Calculated properties

compound, symmetry, observed, functional, remark, calculated energy band gap [eV]
luzonite-type In3GaAs4, "P-43m, cubic", "In3GaAs4 (alloy, F-43m): band gap 0.57 eV (13 K, photoluminescence)", DFT-HSE06, -, 0.58
Tl2HgSiSe4, I-42m, -, DFT-HSE06, -, 1.32
Cu3VSe2S2, "Cmm2, orthorhombic", -, DFT-HSE06, -, 1.79
CoFe(PO4)2, "P21/m, monoclinic", -, DFT-HSE06, -, 2.83
Rb2PoBr6, "I4/m, tetragonal", -, DFT-HSE06, -, 3.26
Ba(NO3)Cl, "Pnma, orthorhombic", -, DFT-HSE06, -, 4.90
MgSe2, "R-3m, rhombohedral", -, DFT-HSE06, -, 0.72
C10H22Cl2CuN2O8S2, "P-1, triclinic", -, DFT-HSE06, -, 2.65
Sr2Bi2O2S3, "C2/m, monoclinic", -, DFT-HSE06, -, 2.08
RbUTaO6, "Imma, orthorhombic", -, DFT-HSE06, -, 3.59
NaNiP3O9, R3, -, r2SCAN+U, -, 5.07
Rb2EuP2O7, "C2/c, monoclinic", -, DFT-HSE06, -, 2.58
(N2H6)(H2PO4)2, "P21/c, monoclinic", -, DFT-HSE06, -, 7.84
KTi2F7, "P2/m, monoclinic", -, DFT-HSE06, -, 3.07
KNa2RhH6, P-3m1, -, DFT-HSE06, -, 3.88
MnPd2Au5, "Pbam, orthorhombic", -, DFT-r2SCAN, -, 0.00
C15H12CdN4O4, "P-1, triclinic", -, DFT-HSE06, -, 4.24
YTe2Se, "Cmcm, orthorhombic", -, r2SCAN+rVV10, -, 0.00
SrAsSe3, "P21/c, monoclinic", -, DFT-HSE06, -, 2.37
Mg3(PO4)2·22H2O, "P-1, triclinic", -, r2SCAN+rVV10, -, 5.51
BaLaAgSe3, "Cmcm, orthorhombic", -, DFT-HSE06, -, 2.26
Pb2(PO4)I, "P21/c, monoclinic", -, DFT-r2SCAN, -, 3.28
SbSeF, "P3m1, trigonal", -, DFT-HSE06, -, 1.21
Dy3InS6, "Pnnm, orthorhombic", -, DFT-HSE06, 4f levels left out, 1.79